| compound | space group | case | method | remark | result | measured |
|---|---|---|---|---|---|---|
| Hf₃Pt | Pm-3n | - | r2SCAN meta-GGA | - | B_0 156 GPa | - |
| MgCd₃Te₄ | I-42m | under biaxial strain of -1.5% in the (110) plane | HSE06 hybrid DFT | - | CBM effective mass 0.13 m0 | - |
| SrGe2I6 | C2/m | - | evGW0@r2SCAN | - | calculated band gap 3.46 eV | - |
| Al₂Ga₂P₃As | P3m1 | - | SCAN | - | calculated smallest direct gap 1.756 eV | - |
| Sc₂Hf₅ZrN₈ | I4/mmm | -3% equibiaxial strain in (110), other strain components zero | r2SCAN meta-GGA | - | mean nearest-neighbour distance 2.183 Å; shortest bond length from Sc to its first coordination sphere 2.190 Å; d_max from Sc to its first coordination shell 2.258 Å | - |
| Cu₂GaAlSe₄ | C2 | - | PET-OMat-S (machine-learned potential) | - | mean atomic volume 22.4 Å^3/atom | - |
| tetragonal TlInTe2 | I4/mcm | - | r2SCAN meta-GGA | - | mean atomic volume 34.1 Å^3/atom | volume 32.38 Å³/atom (diffraction) |
| CSe2 | Pbcn | at 2 GPa | r2SCAN+D3(BJ)-ATM+SOC | - | mean atomic volume 25.0 Å^3/atom | - |
| MgMnSi | P4/nmm | +1.2% uniaxial strain along [001] | HSE06 hybrid DFT | - | mean density of states in a window of roughly ±0.2 eV centred on E_F 0.294 states/eV per atom; spin polarization ratio near the Fermi energy 8.46 %; highest spin magnetic moment among all atomic sites 3.362 μB | - |
| RuNi₅ | Amm2 | - | DFT (PBEsol) | - | mean atomic volume 11.0 Å^3/atom | - |
| D022 TaAl₃ | - | - | PET-OMat-S (machine-learned potential) | - | formation energy from the elements -0.32 eV atom⁻¹ | formation enthalpy -95.3 kJ/mol (298 K, Knudsen effusion mass spectrometry) |
| Pt₆Mn₅Al | C2/m | - | HSE06 hybrid DFT | not the ground state | calculated band gap 0.00 eV | - |
| MnPdPtNi | Pmmm | - | DFT (PBEsol) | - | mean atomic volume 13.2 Å^3/atom | - |
| Mn₂SnPb₃ | Fmm2 | under biaxial strain of +2.4% in the (001) plane | r2SCAN meta-GGA | - | mean density of states in a window of roughly ±0.2 eV centred on E_F 0.638 states/eV per atom; spin polarization ratio near the Fermi energy -37.13 %; highest spin magnetic moment among all atomic sites 3.830 μB | - |
| SnCd₂S₂Se | I4mm | - | HSE06 hybrid DFT | - | calculated band gap 0.00 eV | - |
| Gd6Cu2ZnAg3 | I4mm | - | r2SCAN meta-GGA | - | frequency of the lowest Γ-point optical mode (negative values denote imaginary frequencies) 39.97 cm⁻¹ | - |
| NiAuIn₃ | P2/m | - | MACE-MPA-0 (machine-learned potential) | - | formation energy from the elements -0.13 eV atom⁻¹ | - |
| Pt₄CuZn₃ | I4/mmm | under biaxial strain of +3% in the (110) plane | r2SCAN meta-GGA | - | mean density of states in a window of roughly ±0.2 eV centred on E_F 0.276 states/eV per atom; strain energy E_s 24.41 meV/atom; mean in-plane stress σ_∥ (positive = tensile) 8.955 GPa | - |
| beta-WB | Cmcm | -1.2% biaxial strain in the (001) plane | HSE06 hybrid DFT | - | calculated band gap 0.00 eV | unstrained WB (Cmcm): band gap 0 eV (a metal, no gap) |
| NaLi₄CrO₄ | Pmmn | - | PBE+U | - | mean atomic volume 11.3 Å^3/atom | - |
| Sr2PtAuIn12 | I4/mmm | - | PET-OMAD-S (machine-learned potential) | - | formation energy from the elements -0.32 eV atom⁻¹ | - |
| PbPtN | P42/mmc | - | r2SCAN meta-GGA | - | mean density of states in a window of roughly ±0.2 eV centred on E_F 0.331 states/eV per atom | - |
| La₄In₃ | R-3 | - | DFT (PBEsol) | - | mean density of states in a window of roughly ±0.4 eV centred on E_F 1.022 states/eV per atom; Hill shear modulus 17.98 GPa; Hill-averaged Young's modulus 48.12 GPa; stiffness matrix element C11 83.09 GPa; stiffness matrix element C12 39.98 GPa; stiffness matrix element C13 25.92 GPa | - |
| AuSbAs | P2₁3 | at 1 GPa | N12 | - | power reflection coefficient at 589 nm 64.87 %; optical constant n at 589 nm 3.434; optical extinction coefficient at a wavelength of 589 nm 4.409; optical constant n at 193 nm 1.101; optical extinction coefficient at a wavelength of 193 nm 2.039 | - |